Q: What does SCAN+rVV10 give for rhombohedral GeSbSe3 (R3m, No. 160)?
A: The mean atomic volume is 24.7 A^3/atom.

Task: estimate the DFT (PBEsol) result for trigonal Na2PdC2 (P-3m1, No. 164) (-2.4% axial strain in the [0001] direction).
Answer: mean atomic volume 17.7 A^3/atom

Task: estimate the PET-OMat-S (machine-learned potential) result for Ti2TaAl3 (Cmmm).
Answer: mean atomic volume 16.4 A^3/atom

Task: estimate the DFT (r2SCAN) result for rhombohedral perovskite potassium niobium oxide (+1% axial strain in the [1-100] direction) (remark: doubtful: the cells may differ in a second way, such as a distortion that only some of them made, so their differences needn't come from the stated change).
Answer: mean atomic volume 13.0 A^3/atom
As measured, unstrained KNbO3 (P4mm) has a volume of 12.98 Å³/atom (diffraction).

Task: estimate the PET-MAD-S 1.6+D3(BJ) (machine-learned potential) result for orthorhombic Rb4AlGa3Si2Ge2 (Imm2, No. 44).
Answer: mean atomic volume 29.1 A^3/atom

Task: estimate the DFT (LDA) result for trigonal SnSi5C6 (P3m1, No. 156).
Answer: mean atomic volume 11.0 A^3/atom

Q: What does hybrid DFT (HSE06) give for tetragonal MoPdNi2Ge2 (P4mm, No. 99)?
A: The mean atomic volume is 13.4 A^3/atom.

Task: estimate the DFT (PBEsol) result for cubic Ba2ZrTiO6 (Fm-3m, No. 225) (-1.5% axial strain in the [111] direction).
Answer: mean atomic volume 13.4 A^3/atom

Task: estimate the DFT (r2SCAN) result for V2WMo (Fm-3m).
Answer: mean atomic volume 14.3 A^3/atom

Task: estimate the DFT (LDA) result for Ca2AsPS6 (R3).
Answer: mean atomic volume 22.6 A^3/atom

Task: estimate the PET-OMAD-S (machine-learned potential) result for tetragonal CaSc2Se4 (I422, No. 97).
Answer: mean atomic volume 25.8 A^3/atom

Q: What does DFT (r2SCAN) give for trigonal silver dicyanamide (AgC2N3) (+2% axial strain in the [1-100] direction) (remark: doubtful: two programs disagree under PBEsol)?
A: The mean atomic volume is 14.4 A^3/atom.
As measured, unstrained AgC2N3 (Pnma) has a volume of 14.53 Å³/atom (diffraction).

Q: What does MS1 give for AuIn2 (Fm-3m) (+1.6% uniaxial strain along [111])?
A: The mean atomic volume is 23.3 A^3/atom.
Experimentally, unstrained AuIn2 (Fm-3m) has a volume of 22.91 Å³/atom (diffraction).

Task: estimate the r²SCAN+D3(BJ) result for orthorhombic tellurium dioxide (Pmc2_1, No. 26).
Answer: mean atomic volume 15.3 A^3/atom
Experimentally, TeO2 (P41212) has a volume of 14.66 Å³/atom (diffraction).

Q: What does DFT (PBEsol) give for rhombohedral HgCd4Se2Te3 (R3m, No. 160)?
A: The mean atomic volume is 31.8 A^3/atom.

Task: estimate the DFT (r2SCAN) result for CdSnSb2 (I-42d) (-1.2% biaxial strain in the (100) plane).
Answer: mean atomic volume 34.6 A^3/atom

Q: What does DFT (r2SCAN) give for tetragonal Pd5GaSe (P4/mmm, No. 123)?
A: The mean atomic volume is 15.8 A^3/atom.

Q: What does hybrid DFT (HSE06) give for monoclinic B2Al2NAs3 (C2, No. 5)?
A: The mean atomic volume is 14.7 A^3/atom.

Task: estimate the SCAN+rVV10 result for orthorhombic V3MoSi2Ge2 (Pmm2, No. 25).
Answer: mean atomic volume 13.8 A^3/atom

Task: estimate the AM05 result for trigonal lithium aluminum disulfide (P-3m1, No. 164).
Answer: mean atomic volume 15.8 A^3/atom

Q: What does hybrid DFT (HSE06) give for Ni4LiSb (C2/m)?
A: The mean atomic volume is 12.0 A^3/atom.

Task: estimate the DFT (LDA) result for CaO2 (C2/c).
Answer: mean atomic volume 12.0 A^3/atom

Task: estimate the HSE12s+SOC result for monoclinic Ga3AlN3Sb (Cm, No. 8).
Answer: mean atomic volume 14.3 A^3/atom

Q: What does mBEEF give for rutile stannic oxide (P4_2/mnm, No. 136)?
A: The mean atomic volume is 12.2 A^3/atom.
Experimentally, it has a volume of 11.91 Å³/atom (diffraction).

Q: What does hybrid DFT (HSE06) give for trigonal B2NP (P3m1, No. 156)?
A: The mean atomic volume is 8.7 A^3/atom.

Task: estimate the OFR2 result for cubic Ca2AgGa (Fm-3m, No. 225).
Answer: mean atomic volume 23.8 A^3/atom

Q: What does DFT (r2SCAN) give for cubic NbRhCo4 (F-43m, No. 216) (remark: doubtful)?
A: The mean atomic volume is 12.4 A^3/atom.

Q: What does DFT (PBEsol) give for Ba2TlTaO6 (Fm-3m) (-0.8% uniaxial strain along [001])?
A: The mean atomic volume is 14.7 A^3/atom.

Q: What does DFT (r2SCAN) give for rhombohedral Pb2Mg2S3Se (R-3m, No. 166)?
A: The mean atomic volume is 22.7 A^3/atom.

Task: estimate the optPBE-vdW result for rhombohedral ordered ZnS0.25Te0.75 (R3m, No. 160).
Answer: mean atomic volume 27.5 A^3/atom

Q: What does r²SCAN+rVV10 give for hexagonal hafnium diselenide (P6_3mc, No. 186)?
A: The mean atomic volume is 25.6 A^3/atom.

Q: What does DFT (PBEsol) give for VPd2 (Immm) (-1.6% uniaxial strain along [001])?
A: The mean atomic volume is 13.8 A^3/atom.
Experiment gives unstrained VPd2 (Immm) a volume of 14.18 Å³/atom (diffraction).